Calculated properties

SrC4H4O6·H2O (space group P21) was studied in r2SCAN+rVV10, where its magnetic moment equals 0.0 μB/atom.
CaAgPO4 (space group Cmcm) was studied in r2SCAN, where its theoretical density equals 4.49 g/cc, its decomposition energy ΔEd (compound minus competing phases) equals 21 meV atom⁻¹ and its cohesive energy per atom equals 5.21 eV/atom.
Within r2SCAN+rVV10, a (102)-oriented surface of SrCa(CO3)2 (space group Pmc21) (remark: may be polar) is found to have a surface energy σ of 0.8 J/m2.
Sn2Se3 (space group P-3m1) was studied in r2SCAN, where its cell volume per atom equals 27 Å^3/atom.
Within HSE06, cubic perovskite strontium ferrate(IV) (remark: the magnetic order is undecided) is found to have a magnetic moment of 0.8 μB/atom. As measured, it has a saturation moment per atom of 0.7 μB (in a saturating field, 4 K, pulsed-field magnetization along [111]).
LiAl2Te3I (space group Cm) was studied in r2SCAN+rVV10, where its calculated VBM–CBM gap equals 2.3 eV.
gallium(II) sulfide (GaS) (space group R-3m) was studied in r2SCAN+rVV10, where its magnetic moment equals 0.0 μB/atom.
magnesium chromate (MgCrO4) (space group C2/m) was studied in r2SCAN, where its enthalpy of formation equals -2.3 eV/atom. Measurements on MgCrO4 (phase not stated) find a formation enthalpy of -318.3 kcal/mol.
Within r2SCAN, a (010)-oriented surface of BiGaO3 (bismuth gallium oxide) (space group Pcca) (remark: may be polar) is found to have a surface energy σ of 2.0 J/m2.
Within the RPA on formation and cohesion (on r2SCAN's orbitals), CaAl12Si4O27 (space group P-3) is found to have a cohesive energy E_coh from ACFDT-RPA of 6.14 eV/atom and a formation energy from exact exchange plus RPA correlation (EXX+RPA) of -3.31 eV/atom.
Co2FeAl (space group Fm-3m) was studied in r2SCAN, where its magnetic moment equals 1.3 μB/atom. Measurements on Co2FeAl (Fm-3m) find a saturation moment per atom of 1.38 μB.
Sc6Ni2Pd (space group Immm) was studied in r2SCAN, where its enthalpy of formation equals -0.4 eV/atom.